{"compound": "BaF₂", "space_group": "P4₂/mnm", "method": "DFT (r2SCAN)", "volume [Å³/atom]": 23.8, "measured": "BaF2 (Fm-3m): volume = 19.86 Å³/atom (diffraction)"}
{"compound": "Cu₅ScS₄", "space_group": "P2/m", "method": "DD-r2SCANH with spin-orbit coupling", "excess of the least direct gap over the band gap by DD-r2SCANH [eV]": 0.12}
{"compound": "Sr₃Lu₄O₉", "space_group": "C2/m", "method": "r2SCANh", "calculated least direct gap [eV]": 4.36, "density [g/cm³]": 7.95, "energy above competing phases [meV/atom]": 42}
{"compound": "SrCaTiO4", "space_group": "Ama2", "method": "DFT (r2SCAN)", "magnetic moment [μB/atom]": 0.00}
{"compound": "Ba(ClO₄)Cl", "space_group": "Pmn2₁", "method": "DFT (r2SCAN)", "formation energy [eV/atom]": -1.24, "measured": "Ba(ClO4)Cl (phase not stated): formation enthalpy = -662 kJ/mol (298.15 K)"}
{"compound": "CsFeO2", "space_group": "I-42d", "system": "double counting: following, kelvin: 1200", "method": "PBEsol+DMFT at 1200 K", "magnetic ions' share of the states at the poorer edge of the gap by DMFT, taken as 0 if there is no gap or a wide band sets it [%]": 42}
{"compound": "SnCl2", "space_group": "R-3", "method": "r2SCAN+rVV10", "volume [Å³/atom]": 31.4, "measured": "SnCl2 (Pnma): volume = 26.49 Å³/atom (diffraction)"}
{"compound": "TbGaF₆", "space_group": "Fm3̄m", "method": "DFT-PBE", "volume [Å³/atom]": 17.5}
{"compound": "Ta₂VB₂", "space_group": "P4/mbm", "method": "DFT-PBE", "magnetic moment [μB/atom]": 0.00}
{"compound": "Al₃B₂P₃O₁₂(PO₄)₂", "space_group": "I4̄", "system": "compare: mixture", "method": "DFT (LDA)", "volume in LDA [Å³ per atom]": 12.43, "formation energy in LDA [eV per atom]": -2.800}
{"compound": "chalcopyrite CdSnAs₂", "space_group": "I4̄2d", "method": "r2SCAN+rVV10", "magnetic moment [μB/atom]": 0.00}
{"compound": "ZrNb₂H₄", "space_group": "I4₁/a", "method": "DFT (r2SCAN)", "density [g/cm³]": 6.81, "energy above competing phases [meV/atom]": 60, "cohesive energy [eV/atom]": 4.36, "states at Fermi level [per eV per atom]": 0.43}
{"compound": "Cs₃LaCl₆", "space_group": "Fm3̄m", "method": "DFT (r2SCAN)", "volume [Å³/atom]": 43.8}
{"compound": "Tl₆SnI₁₀", "space_group": "R3", "method": "r2SCAN+rVV10", "magnetic moment [μB/atom]": 0.00}
{"compound": "K2Be5P4", "space_group": "Cm", "method": "DFT (r2SCAN)", "density [g/cm³]": 1.84, "energy above competing phases [meV/atom]": 102, "cohesive energy [eV/atom]": 3.52}
{"compound": "Y4CuFe3O12", "space_group": "P-1", "method": "r2SCAN+U", "density [g/cm³]": 5.80, "energy above competing phases [meV/atom]": 5}
{"compound": "NaCl-type ZrB", "method": "DFT-PBE", "magnetic moment [μB/atom]": 0.00}
{"compound": "W₃O₈", "space_group": "Cmmm", "method": "DFT (r2SCAN)", "volume [Å³/atom]": 11.4}
{"compound": "ScTiCu₄", "space_group": "F4̄3m", "method": "DFT (r2SCAN)", "formation energy [eV/atom]": -0.10}
{"compound": "ReP₄", "space_group": "Pbca", "method": "hybrid DFT (HSE06)", "calculated band gap [eV]": 1.43}
{"compound": "Ta₂Co₃Si", "space_group": "R3̄m", "method": "DFT (r2SCAN)", "density [g/cm³]": 12.52, "energy above competing phases [meV/atom]": 19, "cohesive energy [eV/atom]": 6.18, "states at Fermi level [per eV per atom]": 0.77}
{"compound": "Pd₃CrS₄", "space_group": "P4₂/m", "method": "DFT (r2SCAN)", "largest atomic moment [μB]": 3.26, "magnetisation [T]": 0.00, "lead of parallel spins over the best other order [meV per magnetic atom]": -118}
{"compound": "K₂CuAs", "space_group": "Cmcm", "method": "hybrid DFT (HSE06)", "calculated least direct gap [eV]": 2.00}
{"compound": "H₂Si₃O₆", "space_group": "P4₃2₁2", "method": "DFT (r2SCAN)", "calculated least direct gap [eV]": 7.00}